Simulation summary

At the r²SCAN level, Cr$_{3}$Ta$_{5}$ (No. 123) shows a mean density of states in a window of roughly ±0.2 eV centred on E$_{F}$ of 1.145 states/eV per atom.

At the evGW0@r²SCAN level, ZnMgSr$_{4}$Sb$_{4}$ (No. 8) ((001) biaxial strain, ε$_{∥}$ = +1.5%, ε$_{⊥}$ = 0) shows a calculated lowest direct band-gap energy E$_{dir}$ of 1.437 eV.

At the r²SCAN level, quaternary Heusler MnFeCoGa (F-43m) shows a mean density of states in a window of roughly ±0.2 eV centred on E$_{F}$ of 1.181 states/eV per atom, a mean magnitude of the group velocity on the Fermi surface of 2.229 10⁵ m/s, a spin polarisation in the vicinity of the Fermi level of -60.17 % and a max. atomic spin moment m$_{s}$ of 3.014 Bohr magnetons.

According to GGA-PBEsol, Ti$_{2}$TeSe (No. 187) has a calculated E$_{gap}$ of 0.00 eV.

According to MACE-MPA-0 (machine-learned potential), Mg2SnSiN4 (I-4) (remark: without LO-TO splitting) has an ω$_{max}$(Γ) of 700 1/cm.

At the r²SCAN level, GaPtSc$_{2}$ (No. 123) shows a formation energy from the elements of -1.01 eV per atom.

According to HSE06, K$_{2}$Se$_{5}$ (dipotassium pentaselenide) (No. 12) (under 4 GPa pressure) has a longest center-to-vertex distance in the Se coordination polyhedron of 2.623 Å and a volume change of -14.03 %.

According to GGA-PBEsol, TiVO4 (Pmn21) (on the lattice of VWO4) has an average nearest-neighbor distance of 1.866 Å and an average distance from the Ti site to its 6 nearest neighbors of 1.959 Å.

According to optB88-vdW, ZrW2MoSe3S5 (Pm) (+0.5% uniaxial strain along [100]) has a mean density of states in a window of roughly ±0.4 eV centred on E$_{F}$ of 0.299 states/eV per atom.

According to SOGGA, Ga$_{2}$Mn$_{2}$Y$_{2}$B (No. 12) has a mean density of states in a window of roughly ±0.2 eV centred on E$_{F}$ of 0.630 states/eV per atom.

At the r²SCAN level, monoclinic sodium metathioantimonite (initial structure: P$\bar{1}$) shows a formation energy from the elements of -0.82 eV per atom.

At the GGA-PBEsol level, MnNi6Hg (P-6m2) shows a formation energy from the elements of 0.09 eV per atom.

According to HSE06, Cu$_{11}$Rh (No. 12) has a volume of 12.1 A^3/atom.

At the M06-SX level, CH$_{4}$N$_{2}$Te (No. 18) (under 0.5 GPa pressure) shows a calculated lowest direct band-gap energy E$_{dir}$ of 3.169 eV and a hole effective mass m$_{h}$* harmonically averaged over directions of 0.763 m0.

According to GGA-PBEsol, MgCoMn$_{2}$ (No. 216) (lattice parameters set to Mn$_{2}$CoAl values) (remark: doubtful) has an average nearest-neighbor distance of 2.445 Å and an average distance from the Mg site to its 8 nearest neighbors of 2.445 Å.

According to BEEF-vdW, Cu$_{4}$Lu (No. 87) (lattice parameters set to LuAg$_{4}$ values) has a mean density of states in a window of roughly ±0.2 eV centred on E$_{F}$ of 0.377 states/eV per atom.

At the PET-OMAD-S (machine-learned potential) level, NbAl3 (Pm-3m) shows a volume of 15.5 A^3/atom.

According to GGA-PBEsol, Nb3Co3Pt2 (Pmm2) has a net spin moment of 0.37 μ_B/atom.

At the PBEsol+D3(BJ) level, B1 lithium hydride shows a volume of 7.5 A^3/atom. Experimentally, it has a volume of 8.16 Å³/atom (diffraction).

According to GGA-PBEsol, AlPt$_{12}$Fe$_{3}$ (No. 123) (remark: not the ground state) has a formation energy from the elements of -0.30 eV per atom.

According to r²SCAN, Li7Ag2 (P-31m) has a mean density of states in a window of roughly ±0.2 eV centred on E$_{F}$ of 0.333 states/eV per atom.

At the LDA level, Sc$_{2}$TlRbS$_{4}$ (No. 187) shows a formation energy from the elements of -1.69 eV per atom.

According to GGA-PBEsol, Mo$_{4}$WSc (No. 12) (+2% [001] uniaxial strain, lateral dimensions fixed) has a mean density of states in a window of roughly ±0.2 eV centred on E$_{F}$ of 0.691 states/eV per atom, a strain energy per atom of 7.193 meV atom⁻¹ and a uniaxial stress σ (positive in tension) of 7.182 GPa.

According to GGA-PBEsol, CdHgSTe (P3m1) (+1.5% biaxial strain in the (11-20) plane, other dimensions held) has a lowest zone-center optical phonon frequency (negative if imaginary) of 28.20 1/cm.